We ran r2SCAN+D3(BJ) on C16H8Br8GaS4Se8 in C2/c (under uniaxial strain of +0.5% in the [001] direction) and found that its length of lattice vector a is 38.40 Å, its lattice constant b is 7.144 Å, its lattice constant c is 13.10 Å, its D_calc is 3.270 g/cm3, its avg. NN distance rNN is 1.565 Å and its minimum first-shell distance around C is 1.089 Å. Experiment gives C16H8Br8GaS4Se8 (C2/c) a = 38.506, b = 7.214, c = 13.084 Å (293 K, X-ray diffraction, on the paper's own axes).
When MnAlB in C2/m (+1.2% biaxial strain in the (001) plane) is calculated with r2SCAN, the length of lattice vector a is 7.622 Å, the lattice constant b is 2.963 Å, the lattice constant c is 5.546 Å, the D_calc is 4.920 g/cm3, the avg. NN distance rNN is 1.984 Å and the minimum first-shell distance around Al is 2.170 Å.